| Formula | Symmetry | System | Functional | Volume per atom [Å3/atom] | experiment |
|---|---|---|---|---|---|
| AuInPd2 | P4/mmm, #123 | - | r2SCAN meta-GGA | 16.8 | - |
| ordered Si0.5Sn0.5 | P6_3mc, #186 | - | DFT-LDA | 25.9 | - |
| Sn2AsSe | R-3m, #166 | - | optB86b-vdW | 25.4 | - |
| cubic perovskite lithium barium fluoride | - | - | PET-MAD-S 1.6 (machine-learned potential) | 12.6 | - |
| LaPd2Al | R-3m, #166 | - | MS2 | 20.5 | - |
| Sr2Fe2OSe2F2 | I4/mmm | - | MACE-MPA-0 (machine-learned potential) | 18.5 | - |
| InGa2P3 | C2/m, #12 | - | DFT (PBEsol) | 21.8 | - |
| Mo2Ge | P-3m1, #164 | - | DFT (PBEsol) | 15.1 | - |
| C7Ge4Si | P3m1, #156 | - | DFT-LDA | 11.0 | - |
| TaV3C4 | Pm-3m, #221 | - | DFT-LDA | 9.2 | - |
| MgPt3 | Fmmm, #69 | - | EAM (force field) | 15.6 | MgPt3 (P4/mmm): volume = 14.00 Å³/atom (diffraction) |
| CaIn4Bi2 | C2/m, #12 | - | DFT (PBEsol) | 27.3 | - |
| In2SnI4 | C2/m, #12 | at 0.5 GPa | r2SCAN meta-GGA | 39.2 | - |
| CsAgOsO4 | I-4, #82 | - | DFT (PBEsol) | 22.3 | - |
| barium peroxide | Immm, #71 | - | r2SCAN+D3(BJ)-ATM | 18.1 | BaO2 (I4/mmm): volume = 16.52 Å³/atom (diffraction) |
| PbGeSi3 | R3m, #160 | - | HSEsol | 23.6 | - |
| Cs2HgPbCl6 | Fm-3m, #225 | - | r2SCAN50 | 32.5 | - |
| ordered YIn1.5Ga1.5N4 | P3m1, #156 | - | PET-MAD-S 1.6 (machine-learned potential) | 14.6 | - |
| ordered Lu2S2Te0.5Se0.5 | C2/m, #12 | - | HSE06 hybrid DFT | 27.3 | - |
| Sn3GeO8 | P-4m2 | at 10 GPa | r2SCAN meta-GGA | 12.2 | - |
| MgZrN2 | I4_1/amd, #141 | - | DFT (PBEsol) | 11.3 | - |
| LaAl2SiSn | P3m1, #156 | - | r2SCAN+SOC | 24.5 | - |
| α-platinum dioxide | P-3m1, #164 | - | rVV10 | 11.9 | - |
| RhTi3 | Pm-3m, #221 | - | PET-OMat-S (machine-learned potential) | 16.0 | - |
| YHfGe | P4/nmm, #129 | - | MS0 | 22.6 | - |
| ScAuO2 | R-3m | - | r2SCAN meta-GGA | 13.9 | - |
| ordered Ga0.5Al0.5P | Pmm2, #25 | - | GFN1-xTB (tight binding) | 21.9 | - |
| K2BaTa2O7 | I4/mmm | - | r2SCAN+SOC | 14.7 | - |
| CsSbO2 | C2/c, #15 | - | HSE06 hybrid DFT | 24.7 | - |
| InGa5P3Sb3 | P3m1 | - | r2SCAN meta-GGA | 25.3 | - |
| ordered K0.5Rb0.5AlO2 | I-4, #82 | - | r2SCAN meta-GGA | 14.9 | - |
| ScInAlN3 | P3m1, #156 | -1% biaxial strain in the (0001) plane | PET-OMat-S (machine-learned potential) | 10.8 | - |